First-principles data

Calculations on Zn3PdNi2Rh3Al3 [Imm2] with GGA-PBEsol yield an atomic volume of 13 A^3/atom. With r²SCAN, we obtain for Ir2Si (iridium silicide) [Fm-3m] a density of states N(E) averaged over approximately E_F ± 0.2 eV of 0.779 states/eV per atom, a mean Fermi speed of 6.801 10⁵ m/s, a shear modulus (VRH average) of 72.30 GPa, a Young's modulus (Voigt–Reuss–Hill average) of 199.5 GPa, a stiffness matrix element C11 of 484.6 GPa and a stiffness matrix element C12 of 171.0 GPa. Measurements on unstrained Y2O3 (Ia-3) find a highest zone-centre phonon of 592 cm⁻¹ (powder, Raman). Calculations on A-type yttria ([0001]–[11-20] shear strain: +1.8%) with GGA-PBEsol (remark: without LO-TO splitting) yield a highest Γ-point phonon frequency of 507 cm⁻¹. Calculations on intermetallic CrRe3Fe2Al2 [Fmmm] with GGA-PBEsol (remark: doubtful: the cell and its end members may not have kept one structure) yield a ΔH_mix relative to Cr2FeAl (Pmmm) and Re2FeAl (Pmmm) of -1.841 meV atom⁻¹. In the lab, Co2MnGe (Cu2MnAl type, Fm-3m) at ambient pressure shows a = 5.744 Å. With r²SCAN, we obtain for L21 Co2MnGe (10 GPa) a unit-cell parameter a of 5.605 angstrom, a crystallographic density D_x of 9.258 g/cc, an average nearest-neighbor distance of 2.427 angstrom, a shortest Ge–X distance (X in the first shell) of 2.427 angstrom, a maximum first-shell bond length around germanium of 2.427 angstrom and a volume strain ε_V of -4.172 %. With GGA-PBEsol, we obtain for Au2SnGeTe4 [Fmm2] (remark: without LO-TO splitting) a highest Γ-point phonon frequency of 213 cm⁻¹. With CHGNet 0.3.0 (machine-learned potential), we obtain for stannite copper manganese tin selenide [I-42m] (+1% isotropic strain within the (001) plane) (remark: without LO-TO splitting) a highest Γ-point phonon frequency of 158 cm⁻¹. With GGA-PBEsol, we obtain for BaAs2Bi [C2/m] (remark: without LO-TO splitting) a highest Γ-point phonon frequency of 219 cm⁻¹. With PET-MAD-S 1.6 (machine-learned potential), we obtain for Ti6TaAlC4 (titanium tantalum aluminum carbide) [P-6m2] a shear modulus (VRH average) of 84.09 GPa, a Young's modulus (Voigt–Reuss–Hill average) of 215.9 GPa, a stiffness matrix element C11 of 307.6 GPa, a stiffness matrix element C12 of 115.1 GPa, a stiffness matrix element C13 of 84.79 GPa and a stiffness matrix element C33 of 312.6 GPa. Calculations on Mo2Ge [P4/nmm] with GGA-PBEsol yield a density of states N(E) averaged over approximately E_F ± 0.2 eV of 0.826 states/eV per atom. Calculations on IBr3 [P-1] with DFT-LDA yield an atomic volume of 31 A^3/atom. Calculations on HfSnS4 (hafnium tin sulfide) [P-3m1] (superlattice period 1 + 1) with r²SCAN+D3(BJ) (remark: doubtful) yield an orientation-averaged phonon thermal conductivity at 300 K of 11.58 W/(m·K) and an isotropic average of the lattice thermal conductivity tensor at 300 K in the absence of isotopic disorder of 11.77 W/(m·K). With rev-vdW-DF2, we obtain for La2Pd2SnAs (lanthanum palladium tin arsenide) [P-6m2] a density of states N(E) averaged over approximately E_F ± 0.2 eV of 0.524 states/eV per atom. With HSE03, we obtain for intermetallic ScCo2Pb [Fm-3m] a net spin moment of 0.8 μB/atom. With BLYP, we obtain for ScHOSe [P2_1/m] (remark: doubtful: it includes the strain energy of another functional's geometry) a formation energy of -1.8 eV atom⁻¹. Calculations on intermetallic RhPdCu6 [P4/mmm] (in the RhNiCu6 lattice) with HSE (remark: doubtful) yield a density of states N(E) averaged over approximately E_F ± 0.2 eV of 0.360 states/eV per atom. With DFT-LDA, we obtain for intermetallic NaSrZnBi [F-43m] (in the NaSrHgBi lattice) a calculated E_gap of 0.2 eV. Calculations on CaYCuS3 [C2/m] with SevenNet-l3i5 (machine-learned potential) yield a bulk modulus of 58 GPa. Experimentally, MoO3 (Pnma) has an electronic permittivity of 5.7 and a refractive index of 2.3. Calculations on molybdenum(VI) oxide [P6_3] with r²SCAN yield a minimum optical phonon frequency ω_min at the Γ point (imaginary modes negative) of 155.4 cm⁻¹, a direction-averaged optical dielectric constant of 5.641 and an orientationally averaged refractive index in the long-wavelength limit of 2.375. Calculations on BaWO3 [Pm-3m] with GGA-PBEsol yield a formation energy of -2.5 eV atom⁻¹. Calculations on Pt5GaP (platinum gallium phosphide) [P4/mmm] with HSE yield an atomic volume of 15 A^3/atom. With HSE, we obtain for intermetallic HfAgGa [Amm2] an atomic volume of 18 A^3/atom. With r²SCAN+rVV10, we obtain for intermetallic IrCu2 [P-62m] a density of states N(E) averaged over approximately E_F ± 0.2 eV of 0.567 states/eV per atom. With DFT-LDA, we obtain for ZrWVN2 [Cc] a density of states N(E) averaged over approximately E_F ± 0.2 eV of 0.506 states/eV per atom. With r²SCAN, we obtain for ordered SnTe0.75Se0.25 [C2] a density of states N(E) averaged over approximately E_F ± 0.2 eV of 0.234 states/eV per atom. With HSE03, we obtain for Fe2CoB2 [P2/m] (remark: doubtful: the cell isn't fully relaxed) a density of states N(E) averaged over approximately E_F ± 0.4 eV of 0.329 states/eV per atom, a spin polarization P close to the Fermi level of -50.90 % and a maximum atom-resolved spin moment of 3.017 μB. With HSE, we obtain for MoTi3Si4 (molybdenum titanium silicide) [Pmm2] a density of states N(E) averaged over approximately E_F ± 0.2 eV of 0.321 states/eV per atom. With MS1, we obtain for Sc3TiN4 (scandium titanium nitride) [Cmmm] a density of states N(E) averaged over approximately E_F ± 0.2 eV of 0.178 states/eV per atom. With rVV10, we obtain for bismuthinite (bismuth(III) sulfide) ([010]–[100] shear strain: +2.4%) (remark: without LO-TO splitting) a highest Γ-point phonon frequency of 279 cm⁻¹. With r²SCAN+D3(BJ), we obtain for Hf2SnS4Se2 [P3m1] a formation energy of -1.4 eV atom⁻¹. Calculations on intermetallic Li3Pb [Fm-3m] (3 GPa) with AM05 yield a minimum optical phonon frequency ω_min at the Γ point (imaginary modes negative) of 236.6 cm⁻¹. In experiments on unstrained GaP (F-43m), the highest zone-centre phonon is 364.8 cm⁻¹ (far-infrared ellipsometry). Calculations on wurtzite gallium(III) phosphide (-0.75% isotropic strain within the (10-10) plane) with GGA-PBEsol (remark: without LO-TO splitting) yield a highest Γ-point phonon frequency of 373 cm⁻¹.